{"compound": "alpha-FeP4", "space_group": "P21/c", "system": "on the r2SCAN structure", "lab value": "band gap = 0.32 eV (monoclinic, 300 K, thermal gap, twice the resistivity activation energy, resistivity vs temperature)", "method": "GLLB-SC", "calculated band gap Eg [eV]": 1.71}
{"compound": "orthorhombic Ni4B3", "lab value": "volume = 8.36 Å³/atom (diffraction)", "method": "HSEsol", "volume per atom [Å^3/atom]": 8.0}
{"compound": "rock-salt ScN", "space_group": "Fm-3m", "lab value": "volume = 10.94 Å³/atom (diffraction)", "method": "DFT-PBEsol", "volume per atom [Å^3/atom]": 11.1}
{"compound": "Ca10Ge16B6O51", "space_group": "Pba2", "system": "using the r²SCAN-relaxed structure", "method": "r2SCAN with spin-orbit coupling", "calculated band gap Eg [eV]": 3.81}
{"compound": "TaV2 Laves phase", "space_group": "Fd-3m", "lab value": "a = 7.16 Å (MgCu2 type, neutron diffraction)", "method": "optB86b-vdW", "lattice parameter a [Å]": 7.080}
{"compound": "CsDyZnTe3", "space_group": "Cmcm", "lab value": "a = 4.384, b = 16.709, c = 11.619 Å (153 K, diffraction, on the paper's own axes)", "method": "revPBE", "lattice parameter a [Å]": 4.494, "cell parameter along the b axis [Å]": 17.832, "cell parameter along the c axis [Å]": 11.880}
{"compound": "alpha-BiB3O6", "lab value": "bulk modulus = 38 GPa (high-pressure powder XRD)", "method": "r2SCAN+D3", "compression modulus [GPa]": 54}
{"compound": "rhombohedral TiF3", "lab value": "volume = 14.53 Å³/atom (diffraction)", "method": "DFT-r2SCAN", "volume per atom [Å^3/atom]": 14.3}
{"compound": "2H-ZnS", "lab value": "ZnS (phase not stated): static permittivity = 8.3 (bulk value)", "method": "DFT-PBE", "static dielectric constant κ": 9.2}
{"compound": "cubic PbF2", "system": "using the r²SCAN-relaxed structure", "lab value": "electronic permittivity = 2.9 (fluorite, approximate value)", "method": "r2SCAN with independent particles and G0W0's gap", "clamped-ion dielectric permittivity ε(∞)": 2.99}
{"compound": "Ba3InS4Cl", "space_group": "I4/mcm", "system": "based on the r²SCAN-rVV10 crystal structure", "method": "G0W0 and the Bethe-Salpeter equation, for the lowest exciton, which may be dark or indirect", "remark": "estimated for the indirect exciton, with the direct one at 4.35 eV", "calculated optical band gap energy [eV]": 4.21}
{"compound": "CuNb3O8", "space_group": "P21/c", "lab value": "volume = 11.67 Å³/atom (diffraction)", "method": "optB88-vdW", "volume per atom [Å^3/atom]": 11.7}